Simulation summary

SiSn (No. 166)
functional: PET-MAD-S 1.6 (machine-learned potential)
bulk modulus K: 57 GPa

BaZrSi2O7 (No. 74)
functional: SevenNet-l3i5+D3(BJ) (machine-learned potential)
bulk modulus K: 219 GPa

zinc-blende AlN
functional: DFT-LDA
bulk modulus K: 213 GPa
lab value: AlN (wurtzite, P63mc): bulk modulus 209 GPa (ultrasonics)

NiSb2O6 (P-31m), on the lattice of NiAs2O6
functional: SevenNet-0 (machine-learned potential)
bulk modulus K: 282 GPa

rock-salt HfN (No. 225), on the lattice of ScN
functional: DFT-LDA
bulk modulus K: 337 GPa
lab value: unstrained HfN (Fm-3m): bulk modulus 260 GPa

Cu
functional: DFT (PBE)
bulk modulus K: 138 GPa
lab value: bulk modulus 140 GPa (cold-drawn)

Lu3InGaN5 (No. 160)
functional: SevenNet-l3i5 (machine-learned potential)
bulk modulus K: 192 GPa

3R-WSe2
functional: rVV10
bulk modulus K: 51 GPa
lab value: WSe2 (P63/mmc): bulk modulus 72 GPa

Cs2LiGaCl6 (No. 225)
functional: SevenNet-0 (machine-learned potential)
bulk modulus K: 22 GPa

Te-I
functional: PET-OMat-S+D3(BJ) (machine-learned potential)
bulk modulus K: 34 GPa
lab value: bulk modulus 19 GPa

TaP (No. 187)
functional: PET-OMAD-S (machine-learned potential)
bulk modulus K: 198 GPa
lab value: TaP (I41md): bulk modulus 225 GPa (synchrotron XRD in a diamond anvil cell)

MgCd2ZnS4 (No. 156)
functional: DFT (PBEsol)
bulk modulus K: 63 GPa

SiGe (No. 164)
functional: PET-OMAD-S (machine-learned potential)
bulk modulus K: 76 GPa

cubic CsPbCl3 (Pm-3m)
functional: MS2
bulk modulus K: 25 GPa
lab value: bulk modulus 20.5 GPa (cubic perovskite, single crystal, 323 K, adiabatic, Hill average from single-crystal elastic constants, ultrasonic pulse)

SbIn (No. 221), on the lattice of RhIn
functional: DFT (PBE)
bulk modulus K: 335 GPa
lab value: unstrained SbIn (zincblende, F-43m): bulk modulus 47 GPa

Al3InSb2As2 (Pmm2)
functional: DFT (PBEsol)
bulk modulus K: 58 GPa